DFT results

r²SCAN predicts that chalcopyrite GaAgSe₂ has a crystallographic density D_x of 5.600 g/cm^3, an average nearest-neighbor distance ⟨d_NN⟩ of 2.480 Å, a lattice parameter a of 6.015 Å, a c-axis lattice parameter of 11.00 Å and an average distance between Ga and its 4 nearest neighbours of 2.422 Å. As measured, GaAgSe2 (I-42d) has a density of 5.84 g/cm³ (chalcopyrite, X-ray) and a = 5.985, c = 10.9 Å (chalcopyrite, 298 K).
GGA-PBEsol predicts that GaIn₂As₂Sb (space group P3m1) has a crystallographic density D_x of 5.576 g/cm^3, an average nearest-neighbor distance ⟨d_NN⟩ of 2.576 Å, a lattice parameter a of 4.313 Å, a c-axis lattice parameter of 10.55 Å and an average distance between Ga and its 4 nearest neighbours of 2.596 Å.
r²SCAN gives PtInNb₆ (space group P4̄m2) (2 + 2 superlattice) a crystallographic density D_x of 10.04 g/cm^3, an average nearest-neighbor distance ⟨d_NN⟩ of 2.647 Å, a lattice parameter a of 5.217 Å, a c-axis lattice parameter of 10.55 Å, an average distance between Pt and its 12 nearest neighbours of 2.898 Å and an average distance between In and its 12 nearest neighbours of 2.957 Å.
GGA-PBE gives AlInNAs (space group Pmm2) a crystallographic density D_x of 5.094 g/cm^3, an average nearest-neighbor distance ⟨d_NN⟩ of 2.142 Å, a lattice parameter a of 3.270 Å, a b-axis lattice constant of 4.057 Å, a c-axis lattice parameter of 5.668 Å and an average distance between Al and its 2 nearest neighbours of 1.895 Å.
GGA-PBEsol gives rhombohedral Ni3Se2 (space group R32) a crystallographic density D_x of 7.638 g/cm^3, an average nearest-neighbor distance ⟨d_NN⟩ of 2.338 Å, a lattice parameter a of 5.942 Å, a c-axis lattice parameter of 7.126 Å and an average distance between Se and its 6 nearest neighbours of 2.352 Å. In the lab, it shows a density of 7.2 g/cm³ (rhombohedral, pycnometer) and a = 6.015, c = 7.286 Å (diffraction).
GGA-PBE gives FeCrCN (space group P3m1) (4 + 4 superlattice) a crystallographic density D_x of 5.711 g/cm^3, an average nearest-neighbor distance ⟨d_NN⟩ of 1.931 Å, a lattice parameter a of 3.343 Å, a c-axis lattice parameter of 16.09 Å, an average distance between N and its 4 nearest neighbours of 1.949 Å and an average distance between C and its 4 nearest neighbours of 1.937 Å.
PBE+D3(BJ) gives ordered Mo₀.₅W₀.₅S₁.₅Se₀.₅ (space group P3m1) (1 + 1 superlattice) a crystallographic density D_x of 7.030 g/cm^3, an average nearest-neighbor distance ⟨d_NN⟩ of 2.426 Å, a lattice parameter a of 3.182 Å, a c-axis lattice parameter of 12.25 Å, an average distance between W and its 6 nearest neighbours of 2.466 Å and an average distance between Mo and its 6 nearest neighbours of 2.406 Å.
GGA-PBEsol predicts that HfZrCr2C2N2 (space group P3m1) (2 + 2 superlattice) has a crystallographic density D_x of 8.328 g/cm^3, an average nearest-neighbor distance ⟨d_NN⟩ of 2.136 Å, a lattice parameter a of 3.024 Å, a c-axis lattice parameter of 21.44 Å, an average distance between Zr and its 6 nearest neighbours of 2.304 Å and an average distance between Hf and its 6 nearest neighbours of 2.263 Å.
GGA-PBE predicts that ordered SrSe₀.₅S₀.₅ (space group P4/mmm) (3 + 3 superlattice) has a crystallographic density D_x of 4.018 g/cm^3, an average nearest-neighbor distance ⟨d_NN⟩ of 3.044 Å, a lattice parameter a of 4.376 Å, a c-axis lattice parameter of 18.54 Å, an average distance between Se and its 6 nearest neighbours of 3.115 Å and an average distance between S and its 6 nearest neighbours of 3.071 Å.
r²SCAN predicts that AlLuYLaO₆ (space group R3) (1 + 1 superlattice) has a crystallographic density D_x of 6.542 g/cm^3, an average nearest-neighbor distance ⟨d_NN⟩ of 2.055 Å, a lattice parameter a of 5.584 Å, a c-axis lattice parameter of 14.82 Å, an average distance between Y and its 6 nearest neighbours of 2.292 Å and an average distance between Lu and its 6 nearest neighbours of 2.223 Å.
GGA-PBEsol predicts that MgZnPI (space group Pm) (1 + 1 superlattice) has a crystallographic density D_x of 3.762 g/cm^3, an average nearest-neighbor distance ⟨d_NN⟩ of 2.454 Å, a lattice parameter a of 7.260 Å, a b-axis lattice constant of 4.138 Å, a c-axis lattice parameter of 7.667 Å and a lattice angle β of the conventional cell of 108.4 degrees.
GGA-PBEsol gives CdSnSeS (space group R3̄m) (4 + 4 superlattice) a crystallographic density D_x of 6.150 g/cm^3, an average nearest-neighbor distance ⟨d_NN⟩ of 2.813 Å, a lattice parameter a of 4.052 Å, a c-axis lattice parameter of 77.98 Å, an average distance between S and its 6 nearest neighbours of 2.812 Å and an average distance between Se and its 6 nearest neighbours of 2.888 Å.